Simulation summary

MgZn2O3 (space group Imm2) by r²SCANh → V/N 11.7 Å³ per atom
Lu2Te3 (space group Fddd) by r²SCAN+rVV10 → V/N 32.5 Å³ per atom
Heusler Au2ZrIn (space group Fm-3m) by r²SCAN+rVV10 → V/N 19.1 Å³ per atom; vs measured: volume = 19.05 Å³/atom (diffraction)
wurtz-stannite Cu2MgSiS4 by r²SCAN+rVV10 → V/N 18.4 Å³ per atom; vs measured: volume = 18.83 Å³/atom (293 K, diffraction)
Cu2MgSn3S8 (space group R-3m) by r²SCAN+rVV10 → V/N 20.1 Å³ per atom
Cu5Zn4Te3O18 (space group C2/c) by r2SCAN → V/N 11.2 Å³ per atom; vs measured: Cu5Zn4Te3O18 (C2): volume = 11.27 Å³/atom (diffraction)
IrVO5 (space group C2/c) by r²SCAN+U → V/N 13.1 Å³ per atom
Cd2Sn2As3N (space group C2) by r²SCAN+rVV10 → V/N 24.1 Å³ per atom
Ba7Sr8PrO16 (space group R-3m) by r²SCAN0 → V/N 18.6 Å³ per atom
Nd2Ti2O5Se2 (space group I4/mmm) by r²SCAN+rVV10 → V/N 16.4 Å³ per atom
CdZnGa4S8 (space group P-4) by r²SCAN+rVV10 → V/N 21.5 Å³ per atom
beta-Ga2O3 (space group C2/m) by PBE0 → V/N 10.5 Å³ per atom; vs measured: volume = 10.44 Å³/atom (273 K, diffraction)